Simulation summary

Q: What does optB88-vdW give for Ba3Ge4 [Cmmm, #65] (-1.5% biaxial strain in the (001) plane) (remark: doubtful: the gap is so narrow that the bands may be crossed or inverted)?
A: The calculated lowest direct bandgap is 0.056 eV.

Q: What does evGW0@r2SCAN give for alpha-Bi2O3 (+2% uniaxial strain along [100])?
A: The calculated lowest direct bandgap is 3.466 eV.
In experiments on unstrained Bi2O3 (β, tetragonal, P-421c), the band gap is 2.58 eV.

Q: What does HSE give for Cd2Mg2S3Se [Cmm2, #35]?
A: The calculated lowest direct bandgap is 2.865 eV and the harmonic average of the effective mass of holes over crystal directions is 0.523 mₑ.

Q: What does DD-RSH-CAM give for C4H10N2O4 [P212121, #19] (-1.5% biaxial strain in the (001) plane)?
A: The calculated lowest direct bandgap is 9.766 eV.
Measurements on unstrained C4H10N2O4 (P212121) find an optical gap of 5.1 eV (single crystal, UV-vis absorbance and diffuse reflectance edge).

Q: What does TASK give for Ga4Al2AsSb5 [C2] (+0.5% biaxial strain in the (001) plane)?
A: The calculated lowest direct bandgap is 1.291 eV.

Task: estimate the r2SCAN+rVV10 result for GeBi2Sb2Se7 [P-3m1, #164].
Answer: calculated lowest direct bandgap 0.405 eV

Q: What does B3LYP give for NiPtTi2Si2 [R3m, #160]?
A: The calculated lowest direct bandgap is 2.246 eV.

Q: What does mTASK give for K2TeI6 [I4/m, #87]?
A: The calculated lowest direct bandgap is 2.663 eV.

Task: estimate the GW (G0W0 from HSE06) result for Ba2GeSe2S2 [P21/m, #11].
Answer: calculated lowest direct bandgap 3.624 eV

Q: What does GW (G0W0 from r2SCAN) give for CdMgSeTe [R3m, #160] (+1% biaxial strain in the (10-10) plane)?
A: The calculated lowest direct bandgap is 2.053 eV.

Q: What does evGW@r2SCAN give for RbBrCl2 [R-3m, #166]?
A: The calculated lowest direct bandgap is 6.538 eV.

Q: What does HSE give for SnGeSe2 [Pmn21, #31] (+1% uniaxial strain along [100])?
A: The calculated lowest direct bandgap is 1.317 eV.

Q: What does HSE give for La4Ti3O12 [R-3] (at 6 GPa)?
A: The calculated lowest direct bandgap is 4.616 eV.
Experimentally, La4Ti3O12 (R-3) at ambient pressure has a band gap of 3.95 eV (powder, diffuse reflectance onset).

Q: What does HSE give for Pt2Fe2Zr4SbAs3 [C2, #5] (-1.5% biaxial strain in the (100) plane)?
A: The calculated lowest direct bandgap is 1.846 eV.

Q: What does revM06 give for ThRhAs [F-43m]?
A: The calculated lowest direct bandgap is 2.775 eV.

Task: estimate the HSE result for AuSbO2 [R-3m, #166] (-1% biaxial strain in the (0001) plane).
Answer: calculated lowest direct bandgap 2.529 eV

Q: What does GGA-PBEsol give for TiZr2HfO8 [C222, #21] (-1.5% biaxial strain in the (010) plane)?
A: The calculated lowest direct bandgap is 3.185 eV.

Task: estimate the rev-vdW-DF2 result for nitronium nitrate (N2O5) [P63/mmc, #194].
Answer: calculated lowest direct bandgap 1.051 eV

Q: What does vdW-DF-cx give for C22H12S2 [P21, #4] (at 6 GPa)?
A: The calculated lowest direct bandgap is 1.126 eV.

Task: estimate the HSE06+D3 result for C14H18Au2Cl4N2 [C2/m, #12] (+0.75% biaxial strain in the (001) plane).
Answer: calculated lowest direct bandgap 2.776 eV, E_strained − E_unstrained 0.015 meV per atom and mean biaxial stress (tension positive) 0.181 GPa

Task: estimate the HSE result for In2TeS [Ima2, #46] (+1.2% biaxial strain in the (001) plane).
Answer: calculated lowest direct bandgap 0.463 eV

Q: What does HSE give for ZnCdCaSe3 [Imm2, #44]?
A: The calculated lowest direct bandgap is 2.390 eV.

Q: What does GGA-PBEsol give for α-quartz SiO2 [P3221, #154] (+3.6% shear strain between [11-20] and [0001])?
A: The calculated lowest direct bandgap is 5.969 eV.
Measurements on unstrained SiO2 (P42/mnm) find an optical gap of 8.75 eV (single crystal, 290 K, optical absorption threshold).

Q: What does HSE give for Ga4AlAsSb4 [Imm2]?
A: The calculated lowest direct bandgap is 0.924 eV.

Q: What does DSH give for InPbCsCl6 [P312, #149] (+0.75% biaxial strain in the (0001) plane)?
A: The calculated lowest direct bandgap is 6.663 eV.

Q: What does SCAN give for BeO [P42/mnm, #136]?
A: The calculated lowest direct bandgap is 8.142 eV.
Experimentally, BeO (P63mc) has a band gap of 10.59 eV (ground-state structure, not zinc-blende; at Γ).

Task: estimate the LDA result for CdZnSe4 [P21/c, #14] (+2.25% shear strain between [001] and [010]).
Answer: calculated lowest direct bandgap 0.760 eV

Task: estimate the r2SCAN+D3(BJ) result for C2H8FNOGe [P-1] (at 4.5 GPa).
Answer: calculated lowest direct bandgap 4.921 eV

Task: estimate the r2SCANh result for Zn3PbSe3Te [Pmm2, #25].
Answer: calculated lowest direct bandgap 2.533 eV

Q: What does GW (G0W0 from HSE06) give for Pt2ZrSe6 [C2/m, #12] (-2.4% biaxial strain in the (001) plane)?
A: The calculated lowest direct bandgap is 1.295 eV.

Q: What does HSE give for AsS [P-3m1, #164]?
A: The calculated lowest direct bandgap is 0.356 eV.

Q: What does LDA give for AlHg2AgS4 [I-42m, #121]?
A: The calculated lowest direct bandgap is 0.422 eV.